Task: estimate the r²SCAN result for orthorhombic Ga1 Pt1 Sc1 Si1 [Cmc2₁].
Answer: electrons per atom (filled shells, Ga 4p) 2.4, band centre from the Fermi level (filled shells, Ga 4p) -4.37 eV, electrons per atom (filled shells, Si 3p) 2.9 and band centre from the Fermi level (filled shells, Si 3p) -4.66 eV

Q: What does r²SCAN give for tetragonal Ca1 Ru1 Sb1 [P4/nmm]?
A: The plasma frequency is 2.89 eV, the rms Fermi velocity is 3.38 ×10⁵ m/s, the resistivity times mean free path is 20.5 ×10⁻¹⁶ Ω m², the lowest plasma frequency is 2.21 eV, the highest plasma frequency is 3.18 eV and the resistivity times mean free path along best axis is 17.4 ×10⁻¹⁶ Ω m².

Q: What does r2SCAN+rVV10 give for C8H10N16O5 [C2/c]?
A: The calculated least direct gap is 2.34 eV.

Task: estimate the r²SCAN result for monoclinic Hf2 Mg3 N6 Zr1 [C2/m].
Answer: bulk over shear modulus 1.39, longitudinal sound speed 7.17 km/s, transverse sound speed 4.35 km/s, mean sound speed 4.80 km/s, Debye temperature 638 K and minimum lattice thermal conductivity 1.8 W/(m K)

Task: estimate the r2SCAN shifted to the HSE06 gap result for tetragonal Ge2 Ho2 O7 [P4₁2₁2] (remark: 4f levels left out).
Answer: onset of direct absorption at 1 per μm 5.80 eV, calculated onset above band gap 0.03 eV, onset of direct absorption at 10 per μm 6.68 eV, direct absorption at 589 nm 0.00 per μm and efficiency of an ideal solar cell 0.5 μm thick by direct absorption 0.0 %

Q: What does r2SCAN+rVV10 give for BaYAgTe2Se [C2/m]?
A: The calculated band gap is 0.99 eV.

Task: estimate the r²SCAN result for trigonal Ag1 Ni2 Se3 [P3̄m1].
Answer: shear modulus 23.2 GPa, Young's modulus 62.3 GPa, Poisson ratio 0.34, density 6.96 g/cm³, hydrostatic bulk modulus 63.1 GPa and universal anisotropy index 1.7

Task: estimate the r²SCAN result for Tl3Ba2PaO6 [C2/m].
Answer: distance to the next valence band 0.27 eV

Task: estimate the r²SCAN result for monoclinic Ni1 Pt1 [Cm].
Answer: formation energy -0.09 eV/atom
In the lab, Ni1 Pt1 (P4/mmm) shows a formation enthalpy of -19 kJ/mol (298 K, calorimetry).

Task: estimate the r²SCAN result for cubic Fe1 Ga1 Hf1 Ir1 [F4̄3m].
Answer: bulk modulus 189 GPa

Task: estimate the r²SCAN result for the 99Ru Mössbauer effect in monoclinic Rh1 Ru1 Si2 [Cm].
Answer: isomer shift against Ru metal (Ru) -0.44 mm/s, quadrupole coupling (Ru) -0.38 mm/s, field gradient Vzz (Ru) -4.90 ×10²¹ V/m² and field gradient's asymmetry (Ru) 0.44

Task: estimate the r²SCAN result for orthorhombic Sr₂Si.
Answer: mean Bader basin volume (Sr) 23.2 Å³ and mean Bader basin volume (Si) 53.7 Å³